Computed values

crystal & symmetry & case & theory & remark & result & measured \\
\hline
ScCr$_{2}$ & P6$_{3}$/mmc & - & PET-OMat-S (machine-learned potential) & - & K$_{0}$ 130 GPa & - \\
α-Ga2O3 & R-3c & +1.2% uniaxial strain along [0001] & HSE06@PBE & - & calculated E$_{g}$^dir 4.045 eV & unstrained Ga2O3 (α (corundum), R-3c): smallest direct gap = 5.3 eV \\
Sr2PdO3 & Immm & - & WC & without LO-TO splitting & maximum zone-center phonon frequency (no LO-TO splitting) 658 1/cm & - \\
t-zirconia & - & P = 7.5 GPa & HSE06@PBE & - & calculated E$_{g}$ 6.10 eV & ZrO2 (tetragonal, P42/nmc) at ambient pressure: band gap = 5.8 eV \\
Pb2MnSb6O18 & R3m & - & PBE+U & - & magnetic moment per atom 0.18 μB/atom & - \\
α-PbF2 & Pnma & - & revPBE & - & calculated E$_{g}$^dir 4.601 eV & PbF2 (cubic, Fm-3m): band gap = 5.0 eV \\
rock-salt silver bromide & Fm$\bar{3}$m & - & revPBE+D3(BJ) & without LO-TO splitting & maximum zone-center phonon frequency (no LO-TO splitting) 103 1/cm & highest zone-centre phonon = 85 cm⁻¹ (25 K, far-infrared reflection) \\
ordered PtNiSi$_{0.5}$Ge$_{1.5}$ & Pm & +3.6% uniaxial strain parallel to [010] & DFT (PBE) & - & N(E) within ~0.2 eV of E$_{F}$ 0.345 states/eV per atom; E(ε) − E(0) 6.051 meV per atom; σ$_{uniaxial}$ (tensile > 0) 3.513 GPa & - \\
arsenic triiodide (AsI$_{3}$) & - & isolated sheet, strained +1% along both in-plane axes & PBE+D3(BJ) & - & calculated E$_{g}$^dir 2.325 eV & - \\
SrMg$_{2}$Bi$_{2}$ & P$\bar{3}$m1 & -2.4% uniaxial strain parallel to [11$\bar{2}$0] & DFT-LDA & - & atomic volume 30.1 Å3/atom & - \\
ordered AlSb$_{0.5}$As$_{0.5}$ & R3m & (0001)-plane biaxial strain: -0.8% & WC & - & calculated E$_{g}$ 0.33 eV & - \\
Sc$_{2}$InN$_{3}$ & Immm & (001)-plane biaxial strain: +2.4% & HSE06 hybrid DFT & - & calculated E$_{g}$^dir 3.019 eV & - \\
EuAl4 & I4/mmm & - & DFT-LDA & - & magnetic moment per atom 1.38 μB/atom & saturation moment per atom = 1.4 μB (tetragonal BaAl4-type, single crystal, 1.8 K, magnetisation isotherms up to 7 T) \\
RbTlPtI$_{6}$ & F$\bar{4}$3m & - & PW91 & - & atomic volume 40.8 Å3/atom & - \\
tungsten (W) & Im$\bar{3}$m & - & RPBE & - & atomic volume 16.3 Å3/atom & volume = 15.85 Å³/atom (diffraction) \\
ordered Zn$_{0.5}$Cd$_{0.5}$Ga$_{0.5}$Al$_{1.5}$O$_{4}$ & R3m & (0001)-plane biaxial strain: +1.5% & DFT (PBEsol) & - & strain along the (0001) plane normal -1.024 % & - \\